RbO2Cl (space group Cmcm), on the lattice of KO2Cl; r²SCAN; mean nearest-neighbour distance 1.882 angstrom; average Rb-site bond length (8 nearest neighbors) 2.912 angstrom
Sc2GaAl2N5 (space group I-4m2, #119); r²SCAN; ρ 3.874 g/cm^3; mean nearest-neighbour distance 1.968 angstrom; unit cell dimension a 3.249 angstrom; unit-cell edge length c 23.03 angstrom; average Sc-site bond length (4 nearest neighbors) 2.073 angstrom
Pb2GeSn (space group P3m1); vdW-DF-cx; density of states within about 0.2 eV of the Fermi energy 0.225 states/eV per atom
TaNbPt2Pd8 (space group C2/m, #12); HISS; cell volume per atom 15.1 Å³ per atom
MoVS2Se2 (space group P3m1), at 2 GPa; r2SCAN+D3(BJ); volumetric strain -3.914 %
Ir7Cd (space group Fm-3m, #225), same cell size and shape as Ir7In; SCAN; computed band-gap energy 0.00 eV
RbKSe (space group F-43m); LDA; polycrystalline shear modulus in the Voigt-Reuss-Hill approximation 7.75 GPa; VRH Young's modulus 20.55 GPa; elastic stiffness c11 31.65 GPa; elastic stiffness c12 13.61 GPa; elastic stiffness c44 7.00 GPa
Cs3InCl6 (space group R-3, #148); GGA-PBEsol; highest Γ-point phonon frequency of the simulation cell 266.6 cm⁻¹
MoPd3 (space group I4/mmm, #139); MACE-MPA-0 (machine-learned potential) (remark: without LO-TO splitting); maximum zone-center phonon frequency (no LO-TO splitting) 172 cm⁻¹
MgSrNF (space group R3m, #160); r²SCAN; m_e* 0.38 m_e
TaCu5 (space group P4/mmm, #123); EAM (force field); bulk modulus 125 GPa
In3AlP4 (space group Pm, #6); GGA-PBEsol (remark: without LO-TO splitting); maximum zone-center phonon frequency (no LO-TO splitting) 410 cm⁻¹
TaC2 (space group P6/mmm); RPA@r2SCAN (remark: doubtful: it includes the strain energy of another functional's geometry); formation energy per atom 1.35 eV per atom
B4 zinc oxide; r2SCANh; computed band-gap energy 2.11 eV [lab value: band gap 3.28 eV (powder, 300 K, photoluminescence)]
K2CdPbO4 (space group P2/m, #10); EV93; computed band-gap energy 1.26 eV
RbMg4Sb3 (space group P4/mmm, #123); GGA-PBEsol (remark: doubtful); average ε_∞ 9.404; average lattice thermal conductivity at room temperature 1.410 W/m·K; 300 K lattice thermal conductivity (LTC) transverse to the c axis 1.893 W/m·K; κ_L along the c axis at room temperature 0.445 W/m·K; average κ_L at room temperature (isotopically pure) 1.464 W/m·K; long-wavelength refractive index n_∞ averaged over polarisation directions 3.067
HgZn7S4Se4 (space group P3m1, #156); Stillinger-Weber (force field); polycrystalline shear modulus in the Voigt-Reuss-Hill approximation 29.26 GPa; VRH Young's modulus 77.92 GPa; elastic stiffness c11 111.3 GPa; elastic stiffness c12 57.09 GPa; elastic stiffness c13 56.48 GPa; elastic stiffness c33 132.9 GPa
ScAl2 (space group P6/mmm, #191); GGA-PBEsol; formation energy per atom -0.48 eV per atom [lab value: ScAl2 (Fd-3m): formation enthalpy -141.6 kJ/mol (reaction calorimetry)]
CdHgZn3S5 (space group R3m); GGA-PBEsol; m_e* 0.12 m_e
Ga2Al4N3As3 (space group Pmm2); GGA-PBEsol; softest optical mode frequency at q = 0 (negative if unstable) 54.49 cm⁻¹
In2AlN3 (space group P-3m1, #164), (0001) in-plane biaxial strain of -1.6%; HSE; computed band-gap energy 2.40 eV
CaTlInCl4 (space group Cm); PET-OMAD-S (machine-learned potential); formation energy per atom -1.54 eV per atom
TiRhAg (space group C2/c, #15); r²SCAN; formation energy per atom -0.36 eV per atom
Ag2InBS4 (space group I-4, #82), +3% (001) biaxial strain, out-of-plane dimension fixed; GGA-PBEsol; computed band-gap energy 0.81 eV